At the rVV10 level, Ga$_{4}$TeS$_{3}$ [P3m1] (under biaxial strain of -1.5% in the (0001) plane) shows an atomic volume of 24 Å³/atom.

At the r2SCAN+D3(BJ) level, MoSTe [Cm] (uniaxially strained by -1.5% along [010]) shows an atomic volume of 22 Å³/atom.

At the HSE level, Ba4Ge3O10 [I4/mmm] (-0.75% uniaxial strain along [110]) shows an atomic volume of 13 Å³/atom.

At the BEEF-vdW level, Pd$_{2}$GaMg [Fm$\bar{3}$m] shows an atomic volume of 16 Å³/atom.

According to TPSS, wurtzite zinc selenide [P6$_{3}$mc] has an atomic volume of 23 Å³/atom. In the lab, ZnSe (P63mc) shows a volume of 22.39 Å³/atom (diffraction).

According to r2SCAN+D4, LiCa2AgCl6 [R3] has an atomic volume of 24 Å³/atom.

According to HSE, PtBaGe$_{3}$ [I4mm] has an atomic volume of 21 Å³/atom. When it is measured, the volume is 21.31 Å³/atom (293 K, diffraction).

According to mBEEF, SnInCu$_{2}$Pd$_{4}$ [Cmmm] has an atomic volume of 15 Å³/atom.